Simulation summary

Crystal; Symmetry; Functional; Remark; Formation energy [eV/atom]; experimental value
ZrPtZn; Cmcm; DFT-HSE06; -; -0.97; -
BaZn3Al; I4mm; optB88-vdW; -; -0.26; -
In2Ga2AlP5; I-4m2; DFT-r2SCAN; -; -0.49; -
NaLuPoTe; R-3m; DFT-PBEsol; -; -1.10; -
Cd6Zn2SSe7; P3m1; DFT (LDA); -; -0.56; -
Y2CuZnP2O2; P-4m2; r²SCAN+rVV10; -; -2.02; -
Ag3CuAl4; P4/mmm; DFT-HSE06; doubtful: it includes the strain energy of another functional's geometry; -0.01; -
Sr3SSe2; P-3m1; optB86b-vdW; -; -2.22; -
AlGa; Cm; r²SCAN+SOC; -; 0.11; -
LiH2N; P-421m; r²SCAN+rVV10; doubtful: it includes the strain energy of another functional's geometry; -0.60; LiH2N (I-4): formation enthalpy = -179.5 kJ/mol (powder, 298.15 K, National Bureau of Standards selected thermochemical value)
Cd2YBiO6; R3; DFT (LDA); doubtful: it includes the strain energy of another functional's geometry; -1.93; -
CaMg6Sc; P-6m2; DFT-r2SCAN; -; -0.03; -
CaPtH4; Immm; OFR2; -; -0.52; -
Lu2SbTe; R3m; optB88-vdW; -; -1.05; -
Ba2Ca2P2O; I4/mmm; DFT-r2SCAN; -; -1.91; -
chalcopyrite AgAlSe2; -; MS-PBEl; -; -0.61; -
YBiO3; R3c; SCAN+rVV10; -; -2.58; -
KCO3; R-3c; DFT-r2SCAN; -; -1.44; -
CaSe2; C2/c; DFT-r2SCAN; -; -1.45; -
Pt2Mo-type VNi2; Immm; DFT-r2SCAN; -; -0.23; -
CuNi2AuN; P4/mmm; r²SCAN+rVV10; -; -0.07; -
AuPS2; Cm; r²SCAN+D4; -; -0.21; -
CaAgIn5; P4/mmm; DFT-PBEsol; -; -0.22; -
Sc3AgGa5; P-62m; DFT-PBEsol; -; -0.59; -
NaLuTe2; R-3m; r²SCAN+D3(BJ); doubtful: it includes the strain energy of another functional's geometry; -1.51; -
Ga2BNP2; Cm; DFT-r2SCAN; -; -0.38; -
MgCd3Te2S2; Fmm2; DFT-r2SCAN; -; -0.82; -
ZrSi2C3; Imm2; SevenNet-0 (machine-learned potential); -; -0.21; -
BaZn2Pb3S6; C2/m; MACE-MPA-0+D3(BJ) (machine-learned potential); -; -0.79; -
Ca2MgBiAs; Cmc21; DFT-r2SCAN; -; -1.06; -
SrAl2TeSe3; Aem2; DFT-r2SCAN; -; -1.35; -
InAl3P2Sb2; Cmm2; DFT-r2SCAN; -; -0.38; -